Crystal; Symmetry; System; Method; Remark; Result; measured
orthorhombic AgAs2CuS2; Pmn2_1; -; GGA-PBE; -; density of states N(E) averaged over approximately EF ± 0.4 eV 0.094 states/eV per atom; -
δ-AuSn; P6_3/mmc; -; GGA-PBE; -; E_form -0.19 eV/atom; formation enthalpy -30.5 kJ/mol (at 273 K, by metal solution calorimetry)
delafossite AgInO2; R-3m; -; MACE-MPA-0 (machine-learned potential); -; "G_VRH 32.62 GPa; aggregate Young's modulus Y (VRH) 87.94 GPa; elastic tensor component C11 134.9 GPa; elastic tensor component C12 53.63 GPa; elastic tensor component C13 67.80 GPa; elastic tensor component C33 268.0 GPa"; -
silver subfluoride (Ag2F); P-3m1; (10-10) surface, 12.7 Å film; GGA-PBEsol; -; work function 5.20 eV; -
TaS2; -; neutral S vacancy in a sheet, 36-atom cell; DFT-LDA; doubtful; work function 5.40 eV; -
HfTa5N6; C2/m; -; GGA-PBE; -; "theoretical density 14.72 g/cm^3; mean nearest-neighbour distance 2.191 Å; lattice parameter a 16.23 Å; b 3.105 Å; lattice constant c 5.514 Å; interaxial angle β in the conventional cell 108.5 deg"; -
niccolite (nickel arsenide); -; (11-20) facet, t_film = 7.2 Å; r²SCAN; -; density of states N(E) averaged over approximately EF ± 0.4 eV 0.552 states/eV per atom; -
trigonal GaIn2P3; P3m1; Si_P (site 5 of 6), dopant: Si, 4.17%; LAK; -; "computed widest band gap in the vicinity of the Fermi level 1.366 eV; computed energy separation between the highest filled and lowest empty states 0.000 eV"; -
(100)-oriented monoclinic ordered TiSi0.5Ge1.5 surface; C2; t_film = 8.6 Å; GGA-PBE; -; work function 4.06 eV; -
tetragonal CN2Ti2Zr; I4/mmm; -; r²SCAN; -; E_form -1.59 eV/atom; -
stage-1 C6Li; -; B_C, dopant: B, 8.33%; DFT-LDA; -; density of states N(E) averaged over approximately EF ± 0.4 eV 0.114 states/eV per atom; -
Ga5P4Sb; I-4m2; -; SevenNet-0 (machine-learned potential); -; incompressibility 66 GPa; -
paraelectric lithium niobate; -; -; GGA-PBE; -; "lattice parameter a 5.221 Å; lattice constant c 13.79 Å; theoretical density 4.524 g/cm^3; mean nearest-neighbour distance 1.987 Å; mean interatomic distance between niobium and its 6 nearest neighbouring atoms 1.996 Å"; "a = 5.138, c = 13.499 Å (diffraction); LiNbO3 (R3c): density 4.65 g/cm³ (single crystal, 298 K)"
orthorhombic PbO (lead(II) oxide); Pmn2_1; two-dimensional crystal, layer count 3; MACE-MPA-0+D3(BJ) (machine-learned potential); doubtful; energy of cleavage 0.55 J m-2; -
MgCdZn2S4; Cm; (010) surface, 7.8 Å film; DFT-LDA; doubtful: it includes the strain energy of another functional's geometry; surface energy σ 0.62 J m-2; -
orthorhombic InI (indium(I) iodide); Cmcm; (010) facet, t_film = 12.5 Å; PBE0@PBE; -; ionization potential 5.12 eV; -
tetragonal CuO2Sn; P4mm; two-dimensional crystal, layer count 3; PBE+D3(BJ); doubtful; energy of cleavage 0.44 J m-2; -
rhombohedral C3Ge2Si3Sn2; R3m; Bi_Sn (3-fold site), 1 out of 8; GGA-PBE; -; density of states N(E) averaged over approximately EF ± 0.4 eV 0.126 states/eV per atom; -
cubic MoO3 (molybdenum trioxide); Pm-3m; V_O[0], supercell of 32 atoms; GGA-PBEsol; -; density of states N(E) averaged over approximately EF ± 0.4 eV 0.154 states/eV per atom; -
Zr3TiCo4Sb4; P-43m; -; r²SCAN; -; "harmonic mean of the directional hole effective masses 1.290 m_0; E_mix (ref. TiCoSb and ZrCoSb, both F-43m) 13.31 meV per atom"; -
trigonal CGe2Si2Sn; P3m1; N_C, 1 out of 4; r²SCAN; -; substitutional energy -0.62 eV; -
orthorhombic TiSiO4 (titanium orthosilicate); Pmn2_1; (100) facet, t_film = 4.2 Å; GGA-PBE; -; ionization potential 6.61 eV; -
(110)-oriented tetragonal Al2CoNi surface; P4/mmm; t_film = 6.1 Å; EAM (force field); -; surface energy σ 2.45 J m-2; -
(001)-oriented tetragonal Cr2O6V surface; P4_2/mnm; t_film = 4.3 Å; GGA-PBEsol; -; work function 4.60 eV; -
orthorhombic PtSi; Pnma; In substituting for Si, 12.5% In; GGA-PBEsol; -; "lattice parameter a 5.670 Å; b 3.599 Å; lattice constant c 6.028 Å; mean dopant-site bond length (CN = 8) 2.743 Å; ΔV_atom/V_atom 3.266 %"; -
(11-20)-oriented hexagonal C2SiTa surface; P6_3mc; t_film = 8.0 Å; RPBE; -; work function 3.84 eV; -
rhombohedral NbSTe; R3m; two-dimensional crystal, layer number N = 1; DFT-LDA; -; computed band-gap energy 0.00 eV; -
triclinic Al6As3Ga4In2P9; P1; -; PET-OMAD-S (machine-learned potential); -; incompressibility 74 GPa; -
geikielite (magnesium titanate); R-3; (11-20) facet, t_film = 10.2 Å; r²SCAN; -; computed band-gap energy 3.26 eV; bulk MgTiO3 (R-3): band gap 3.7 eV (298 K)
pentlandite-type Co8FeS8; -; -; GGA-PBEsol; -; mean atomic volume 13.1 Å³ per atom; -
2H-tungsten diselenide; P6_3/mmc; Se_i[0], 24-atom simulation cell, W-rich chemical potentials; GGA-PBEsol; doubtful: it includes the strain energy of another functional's geometry; E_f 4.62 eV; -
orthorhombic O8TiV3; Immm; -; GGA-PBEsol; -; net magnetization 0.25 μB/atom; -